DFT results

## TiRh4Al3 in P4/mmm
the RPA on formation and cohesion (on r2SCAN's orbitals) results
cohesive energy in the random-phase approximation: 5.65 eV per atom

## TiTaO3F3 in R3
the RPA on formation and cohesion (on r2SCAN's orbitals) results
cohesive energy in the random-phase approximation: 6.01 eV per atom

## CuAsF6 in R-3
the RPA on formation and cohesion (on r2SCAN's orbitals) results
cohesive energy in the random-phase approximation: 3.25 eV per atom

## 1T-ZrS2 in P-3m1
the RPA on formation and cohesion (on r2SCAN's orbitals) results
cohesive energy in the random-phase approximation: 5.53 eV per atom
lab value: cohesive energy 5.98 eV per atom (heats of formation)

## Mg2TiS4 in Cmmm
the RPA on formation and cohesion (on r2SCAN's orbitals) results
cohesive energy in the random-phase approximation: 4.19 eV per atom

## half-Heusler TiIrSb
the RPA on formation and cohesion (on r2SCAN's orbitals) results
cohesive energy in the random-phase approximation: 5.71 eV per atom

## NaSb in P21/c
the RPA on formation and cohesion (on r2SCAN's orbitals) results
cohesive energy in the random-phase approximation: 2.31 eV per atom
random-phase-approximation (RPA) formation energy: -0.44 eV per atom
lab value: formation enthalpy -64 kJ/mol (298 K, thermochemical tables)

## TiMoP2 in Imm2
the RPA on formation and cohesion (on r2SCAN's orbitals) results
cohesive energy in the random-phase approximation: 5.34 eV per atom

## Zr2(CN2)N2 in Immm
the RPA on formation and cohesion (on r2SCAN's orbitals) results
cohesive energy in the random-phase approximation: 6.51 eV per atom

## Sr2AsI in R-3m
the RPA on formation and cohesion (on r2SCAN's orbitals) results
cohesive energy in the random-phase approximation: 3.43 eV per atom

## Li2Sc3AsS4 in R-3m
the RPA on formation and cohesion (on r2SCAN's orbitals) results
cohesive energy in the random-phase approximation: 4.74 eV per atom

## cubic SrF2
the RPA on formation and cohesion (on r2SCAN's orbitals) results
cohesive energy in the random-phase approximation: 5.19 eV per atom
random-phase-approximation (RPA) formation energy: -4.19 eV per atom
lab value: cohesive energy 1534 kJ/mol (atomization energy of the solid, per formula unit), formation enthalpy -1216.3 kJ/mol, or -4.202 eV/atom (298 K)

## PH4Br in P4/nmm
the RPA on formation and cohesion (on r2SCAN's orbitals) results
cohesive energy in the random-phase approximation: 2.51 eV per atom
random-phase-approximation (RPA) formation energy: -0.21 eV per atom
lab value: formation enthalpy -30.5 kcal/mol (298 K)

## ScRhP in P4/nmm
the RPA on formation and cohesion (on r2SCAN's orbitals) results
cohesive energy in the random-phase approximation: 5.46 eV per atom
random-phase-approximation (RPA) formation energy: -1.15 eV per atom

## Sr3PbSe4 in I4/mmm
the RPA on formation and cohesion (on r2SCAN's orbitals) results
cohesive energy in the random-phase approximation: 4.07 eV per atom
random-phase-approximation (RPA) formation energy: -1.94 eV per atom

## H-phase Ti2CS
the RPA on formation and cohesion (on r2SCAN's orbitals) results
cohesive energy in the random-phase approximation: 6.13 eV per atom

## beta-Sn in I4_1/amd
the RPA on formation and cohesion (on r2SCAN's orbitals) results
cohesive energy in the random-phase approximation: 3.27 eV per atom
lab value: cohesive energy 3.12 eV per atom (0 K)

## 1T-ZrTe2
the RPA on formation and cohesion (on r2SCAN's orbitals) results
cohesive energy in the random-phase approximation: 4.47 eV per atom
lab value: cohesive energy 4.58 eV per atom (heats of formation)

## Sc2TiSi3 in Cmcm
the RPA on formation and cohesion (on r2SCAN's orbitals) results
cohesive energy in the random-phase approximation: 5.05 eV per atom

## Y2PdAs2 in P6_3/mmc
the RPA on formation and cohesion (on r2SCAN's orbitals) results
cohesive energy in the random-phase approximation: 5.01 eV per atom

## Sc5Pt2Bi in Cmcm
the RPA on formation and cohesion (on r2SCAN's orbitals) results
cohesive energy in the random-phase approximation: 5.07 eV per atom
random-phase-approximation (RPA) formation energy: -0.90 eV per atom